crystal, space group, case, theory, remark, result, observed
NbHf2S3Te3, P3m1, -, PBEsol+DMFT, -, largest local d moment surviving at long times in the paramagnet 0.323 Bohr magnetons; largest instantaneous d-shell moment m_inst 1.754 Bohr magnetons; quasiparticle mass enhancement 1.153, -
ordered ZnSn0.5Ge0.5O3, R3, -, SevenNet-l3i5 (machine-learned potential), -, G_VRH 79.12 GPa; Young's modulus (Voigt–Reuss–Hill average) 206.8 GPa; C11 315.8 GPa; C12 146.1 GPa; C13 110.6 GPa; C33 258.2 GPa, -
C28H26Pb2, P-1, -, rVV10, -, cell volume per atom 10 Å3/atom, -
La2SnBr2, R-3m, on the lattice of La2SnI2, HSE06+D3, -, calculated energy gap 0.7 eV, -
cadmium manganite, Imma, -, r2SCAN+rVV10, doubtful, CBM effective mass 0.68 m_0, -
ZnCe3N, P4/mmm, -, r2SCAN, -, cell volume per atom 21 Å3/atom, -
Sb3GaN4, P3m1, lattice fixed to that of In3GaN4, r2SCAN, -, DOS within ~0.2 eV of EF 0.410 states/eV per atom, -
Ga2Ba3Ge2, Immm, -, r2SCAN, -, lattice parameter a 4.336 angstrom; b-axis lattice constant 5.086 angstrom; lattice parameter c 19.80 angstrom; theoretical density 5.300 g/cm3; average nearest-neighbour interatomic distance 2.947 angstrom; d_min(Ge–first shell) 2.589 angstrom, -
HfCa2O4, I4/mmm, -, TASK, doubtful, CBM effective mass 0.54 m_0, -
TaSc2C2, C2/c, -1% isotropic strain within the (001) plane, r2SCAN-L, -, DOS within ~0.2 eV of EF 0.368 states/eV per atom, -
gamma-lithium phosphate, -, +3% isotropic strain within the (010) plane, PET-OMAD-S (machine-learned potential), -, cell volume per atom 10 Å3/atom, unstrained Li3PO4 (Pnma): volume = 9.85 Å³/atom (diffraction)
BaNa2GeSSe3, P1, -, PET-OMAD-S (machine-learned potential), -, G_VRH 17.68 GPa; Young's modulus (Voigt–Reuss–Hill average) 43.90 GPa; max. Γ phonon freq. (computed cell) 358.9 1/cm; energy difference ΔE with respect to the Cm ordered configuration -4.775 meV/atom; isotropic Poisson ratio (VRH) 0.241; polycrystalline P-wave velocity 3.468 km/s, -